{"compound": "tetragonal TbB₄", "space_group": "P4/mbm", "method": "rVV10", "bulk modulus [GPa]": 179, "measured": "bulk modulus 176.1 GPa (powder, 295 K, diamond-cell XRD to 10 GPa)"}